First-principles data

At the HSE03 level, the NaCl-type ytterbium telluride(001) surface (9.3-Å-thick slab) (remark: 4f levels left out) shows a theoretical energy gap of 2.18 eV. As measured, bulk YbTe (Fm-3m) has a band gap of 1.75 eV (upper end of a quoted experimental range).
At the HSE06@PBE level, the (100) surface of Na5Cl3I2 (C2/m) (18.4 Å film) shows a theoretical energy gap of 4.46 eV.
According to DFT (r2SCAN), a neutral P monovacancy (V_P) in tetragonal CsMn2P2 (I4/mmm) (pure-element reservoirs, 25-atom supercell) (remark: doubtful: it includes the strain energy of another functional's geometry) has an energy of formation of 2.86 eV.
At the SevenNet-l3i5 (machine-learned potential) level, a neutral Sn monovacancy (V_Sn) in orthorhombic TiSnS3Se (Ima2) (pure-element reservoirs, 24-atom supercell) shows an energy of formation of 2.43 eV.
According to DFT (PBE), the (110) surface of ZnPb (Pm-3m) (7.8 Å film) has a DOS near EF (about ±0.2 eV) of 0.526 states/eV per atom.
According to DFT (PBEsol), CsRbPt3S4 (Fmm2) has a longitudinal wave speed cL in a polycrystal of 2.344 km s⁻¹, a polycrystalline transverse sound velocity of 1.179 km s⁻¹ and a Debye temperature ΘD from the average sound velocity of 133.4 K.
At the DFT (r2SCAN) level, a sheet of ZrCl (R-3m) (2 layers) (remark: doubtful) shows a DOS near EF (about ±0.2 eV) of 0.211 states/eV per atom.
At the PBE+D3(BJ) level, a sheet of rhombohedral BiSbSe2Te (R-3m) (3-layer) shows an electron affinity of 4.75 eV.